NiAs-type NiTe in P63/mmc was studied in PET-OMat-S (machine-learned potential) (remark: without LO-TO splitting), where its ω_max(Γ) equals 192 cm^-1.

Within PET-OMat-S (machine-learned potential), In2ScAl2N5 in R3m (remark: without LO-TO splitting) is found to have an ω_max(Γ) of 770 cm^-1.

Within PET-OMat-S (machine-learned potential), ordered CdS0.8Se0.2 in I4/mmm (remark: without LO-TO splitting) is found to have an ω_max(Γ) of 244 cm^-1.

wurtzite GaN in P63mc was studied in GFN1-xTB (tight binding) (remark: without LO-TO splitting), where its ω_max(Γ) equals 461 cm^-1. Experiment gives it a highest zone-centre phonon of 692 cm⁻¹ (300 K, inelastic x-ray scattering).

An isolated sheet of WTe2 (tungsten telluride) was studied in rSCAN (remark: without LO-TO splitting), where its ω_max(Γ) equals 247 cm^-1.

An isolated sheet of CrBr3 (chromium bromide) was studied in DFT-LDA (remark: without LO-TO splitting), where its ω_max(Γ) equals 320 cm^-1.

Within DFT-LDA, scrutinyite-type SnO2 (remark: without LO-TO splitting) is found to have an ω_max(Γ) of 735 cm^-1. As measured, SnO2 (rutile (cassiterite), P42/mnm) has a highest zone-centre phonon of 773 cm⁻¹ (Raman).

Within DFT-LDA, PbO (lead oxide) in P4/nmm (keeping the SnO lattice) (remark: without LO-TO splitting) is found to have an ω_max(Γ) of 501 cm^-1.